Calculations on monoclinic InAl2As2Sb (space group Cm) with MACE-MPA-0+D3(BJ) (machine-learned potential) yield a shear modulus (Hill average) of 26.80 GPa and a Young's modulus (Hill average) of 70.82 GPa. Calculations on scheelite HfGeO4 with DFT-PBE yield a shear modulus (Hill average) of 89.71 GPa, a Young's modulus (Hill average) of 235.7 GPa, an elastic constant C11 of 397.1 GPa, an elastic constant C12 of 162.9 GPa and an elastic constant C13 of 127.0 GPa. Calculations on rhombohedral Bi2Te3 (space group R-3m) (at 4.5 GPa) with SevenNet-0+D3(BJ) (machine-learned potential) yield a shear modulus (Hill average) of 16.52 GPa, a Young's modulus (Hill average) of 45.87 GPa, an elastic constant C11 of 86.42 GPa, an elastic constant C12 of 46.87 GPa, an elastic constant C13 of 67.32 GPa and an elastic constant C33 of 101.1 GPa. In the lab, Bi2Te3 (R-3m) at ambient pressure shows a shear modulus of 18 GPa (polycrystal, 300 K, resonant ultrasound), a Young's modulus of 32 GPa, a C11 of 68.5 GPa (280 K, ultrasound), a C12 of 21.77 GPa (single crystal, 300 K), a C13 of 27.04 GPa (single crystal, 300 K, sound velocity) and a C33 of 47.68 GPa (single crystal, 300 K, sound velocity). Calculations on rhombohedral TiTaB2 (space group R-3m) with MACE-MPA-0 (machine-learned potential) yield a shear modulus (Hill average) of 136.2 GPa, a Young's modulus (Hill average) of 343.0 GPa, an elastic constant C11 of 408.6 GPa, an elastic constant C12 of 128.5 GPa, an elastic constant C13 of 174.7 GPa and an elastic constant C33 of 365.1 GPa. Calculations on ZnCrTe2 (space group Pmmm) with MACE-MPA-0 (machine-learned potential) (remark: not the ground state) yield a shear modulus (Hill average) of 28.21 GPa, a Young's modulus (Hill average) of 72.52 GPa, a highest zone-centre vibration of the computed cell of 159.2 cm⁻¹, a Poisson's ratio (Hill average) of 0.285, a longitudinal speed of sound in a polycrystal of 3.811 km/s and a transverse speed of sound in a polycrystal of 2.088 km/s. With PBE+D4, we obtain for cubic LiBaCl3 (space group Pm-3m) a shear modulus (Hill average) of 22.32 GPa, a Young's modulus (Hill average) of 55.67 GPa, an elastic constant C11 of 67.89 GPa, an elastic constant C12 of 21.08 GPa and an elastic constant C44 of 21.62 GPa. Calculations on cubic Sr2HfGeO6 (space group Fm-3m) with DFT-PBE yield a shear modulus (Hill average) of 102.3 GPa, a Young's modulus (Hill average) of 255.6 GPa, an elastic constant C11 of 312.6 GPa, an elastic constant C12 of 98.64 GPa and an elastic constant C44 of 99.32 GPa. Calculations on orthorhombic SiGeO4 (space group Cmmm) with MACE-MPA-0 (machine-learned potential) yield a shear modulus (Hill average) of 166.9 GPa, a Young's modulus (Hill average) of 408.4 GPa, a Poisson's ratio (Hill average) of 0.223, a longitudinal speed of sound in a polycrystal of 9.548 km/s, a transverse speed of sound in a polycrystal of 5.700 km/s and an elastic Debye temperature of 907.3 K.